First-principles data

Calculations on Ta2NbN3 (space group #38) with PBEsol (remark: without LO-TO splitting) yield an ω_max(Γ) of 591 cm^-1.
With HSE06, we obtain for SnSi3 (space group #12) an a-axis length of 13.40 angstrom, a lattice parameter b of 4.041 angstrom, a unit cell dimension c of 6.991 angstrom, a volumetric mass density of 3.612 g/cm^3, a mean nearest-neighbour distance of 2.409 angstrom and a ∠(a, c) of the conventional cell of 99.59 deg.
Calculations on Ge3N4 (space group #220) with r2SCAN yield a direction-averaged optical dielectric constant of 5.310, a direction-averaged n(0) of 2.304 and a n_e − n_o of 0.000. As measured, Ge3N4 (Fd-3m) has a refractive index of 2.4 (Brillouin scattering combined with laser ultrasonics).
With EAM (force field), we obtain for CoNi2Ag (space group R-3m) (remark: without LO-TO splitting) an ω_max(Γ) of 282 cm^-1.
With LDA, we obtain for K2ZnSiTe4 (space group #121) a C33 of 65.81 GPa, a C44 of 13.67 GPa, a max. Γ phonon freq. (computed cell) of 347.6 cm^-1, a Poisson's ratio ν_H in the Hill approximation of 0.252, a longitudinal wave velocity of the polycrystalline aggregate of 3.072 km/s and a transverse elastic wave velocity in the polycrystal of 1.770 km/s.
With HSE12s+SOC, we obtain for AgAl2B6 (space group P6/mmm) an electronic density of states near the Fermi level (within about 0.2 eV) of 0.128 states/eV per atom.
Calculations on Ti2NbAl3 (space group #164) with mBEEF yield a ΔE_f of -0.30 eV atom⁻¹.
Calculations on MgNi2Ga (space group #123) with HSE06 yield a C13 of 111.0 GPa, a C33 of 123.7 GPa, a C44 of 87.03 GPa and a Poisson's ratio ν_H in the Hill approximation of 0.351.
With PBEsol, we obtain for TiSnO4 (space group #109) a direction-averaged optical dielectric constant of 5.991, a direction-averaged n(0) of 2.448 and a n_e − n_o of 0.175.
Calculations on C (space group #227) ([001], [110] shear strain component = +1.12%) with r2SCAN yield an E_strained − E_unstrained of 1.296 meV atom⁻¹ and a σ_shear of 6.572 GPa.
With r2SCAN, we obtain for K2AcSbSe4 (space group #10) (keeping the K2AcSbTe4 lattice) (remark: without LO-TO splitting) an ω_max(Γ) of 139 cm^-1.
Calculations on delta-TaNO (-3% isotropic strain within the (001) plane) with HSE06 yield a calculated bandgap energy of 2.97 eV. When unstrained TaNO (P21/c) is measured, the band gap is 2.5 eV (approximate value).